AlGaNP in Pmn2_1 / DFT-PBEsol / volume 15.1 Å³/atom
orthorhombic Co2Si / DFT-PBE / lattice constant a 4.882 Å / lattice constant b 3.712 Å / lattice constant c 7.041 Å [experiment: a = 4.918, b = 3.738, c = 7.109 Å (diffraction, on the paper's own axes)]
Si4Ge3C in P-43m, neutral missing germanium atom (V_Ge), 32-atom supercell / DFT-PBE / mean outward shift of the defect site's first shell of neighbours -0.414 Å / largest shift of a host atom 0.467 Å
Y4AsPSe3 in P-6m2 / WC / calculated band gap 0.00 eV
Ta2NbWO8 in Pmmm / DFT-r2SCAN / density 9.132 g/cm³ / mean distance to the nearest neighbour 2.000 Å / lattice constant a 2.825 Å / lattice constant b 7.019 Å / lattice constant c 7.030 Å / mean distance from Nb to its 6 nearest neighbours 2.064 Å
rutile VO2 (100) in P4_2/mnm, 9.1 Å thick film / DFT-PBEsol (remark: doubtful) / density of states within about 0.2 eV of the Fermi level 0.692 states/eV per atom
ThAgPO in P4/nmm, neutral Th vacancy, 32-atom cell / DFT-r2SCAN / density of states within about 0.4 eV of the Fermi level 0.350 states/eV per atom
La2ScAlO6 in R-3 / BLYP (remark: doubtful) / electron effective mass 2.71 m_e
IrPdGe in P4/nmm / DFT-PBE / lowest optical phonon at the zone centre (negative if imaginary) 38.18 cm⁻¹
W3Ti5Si6Ge2 in Pmm2, arsenic atom occupying a silicon lattice site (As_Si) (next to 2 Ge, 4 Si, 3 Ti and 3 W), As doping level: 16.7% / optB86b-vdW / density of states within about 0.4 eV of the Fermi level 0.535 states/eV per atom
Ca2Ir3O8 in R-3m / DFT-PBEsol / lattice constant a 6.253 Å / lattice constant c 14.82 Å / density 7.791 g/cm³ / mean distance to the nearest neighbour 2.047 Å / mean distance from Ca to its 6 nearest neighbours 2.346 Å
CrF2 in P2_1/c, oxygen atom occupying a fluorine lattice site (O_F), -1.2% equibiaxial strain parallel to (100), O doping level 12.5% / DFT-PBEsol / lattice constant a 3.323 Å / lattice constant b 4.617 Å / lattice constant c 5.446 Å / mean distance from the doped site to its 2 nearest neighbours 1.902 Å / change in volume per atom -7.890 %